Simulation summary

At the PBEsol level, IrCo (R-3m) (-2.4% uniaxial strain along [0001]) shows a cell volume per atom of 12.3 Å3/atom.
At the rigid-ion Morse (force field) level, rutile stannic oxide (-1% uniaxial strain along [100]) shows a cell volume per atom of 11.9 Å3/atom. Measurements on unstrained SnO2 (P42/mnm) find a volume of 11.91 Å³/atom (diffraction).
At the SevenNet-0 (machine-learned potential) level, cubic PtAgCuAl (F4̄3m, cubic) shows a lowest zone-center optical phonon frequency (negative if imaginary) of 106.1 1/cm.
At the r2SCAN level, beta-CrPO4 (Cmcm) (-3% biaxial strain in the (001) plane) (remark: not the ground state) shows a net magnetic moment μ of 0.50 μB/atom.
According to vdW-DF-C09, rhombohedral Al₂TeSe (R3m, rhombohedral) has a CBM effective mass of 0.40 m_e.
At the PBEsol level, orthorhombic Ag₃Cu₃In₂ (Pmm2, orthorhombic) (-1% uniaxial strain along [100]) shows a maximum first-shell bond length around silver of 3.309 Å and a mean transverse strain ε_trans of 0.418 %.
According to PBE+U, trigonal NdCrSO₆ (P3̄1c, trigonal) has a cell volume per atom of 11.7 Å3/atom.
At the PBEsol level, orthorhombic Sn₂PbSi (Pmm2, orthorhombic) (+2.25% uniaxial strain along [010]) shows a maximum first-shell bond length around lead of 2.869 Å and a mean transverse strain ε_trans of -0.669 %.